Simulation summary

Compound  Space group  Theory  Volume [Å³ per atom]  measured
ZnTa2S4  P-3m1, #164  LDA  16.5  -
MoTiPdS6  Cm, #8  r2SCAN+rVV10  18.4  -
NbMoAs2  P21/m  PET-MAD-S 1.6 (machine-learned potential)  17.2  -
CrHf3N4  P4/mmm, #123  PBEsol  10.8  -
ordered Zn0.5Cd0.5In2O4  F-43m, #216  PBEsol  13.5  -
ordered K0.5Na1.5Te  P-4m2, #115  SCAN  35.0  -
beta-HgS  -  LDA  24.8  volume 25.05 Å³/atom (diffraction)
C3Si  R3m, #160  Tersoff (force field)  8.9  -
ScAlN2  I41/amd  MACE-MPA-0 (machine-learned potential)  10.0  -
Zn3S2Se  Imm2, #44  SevenNet-0 (machine-learned potential)  21.3  -
Mo2Ta  Fmmm, #69  PBE  16.5  -
ordered Cd0.8Hg0.2Te  Imm2, #44  MACE-MPA-0+D3(BJ) (machine-learned potential)  35.1  -
Ni4PtRuSi6  I-42m, #121  LDA  13.1  -
Pt2FeMo  P4/mmm, #123  PBEsol  14.2  -
Bi2Mg2Ca  P-3m1, #164  PBEsol  29.5  volume 29.57 Å³/atom (173 K, diffraction)
monoclinic ZrO2  P21/c  SevenNet-0 (machine-learned potential)  12.2  volume 11.74 Å³/atom (diffraction)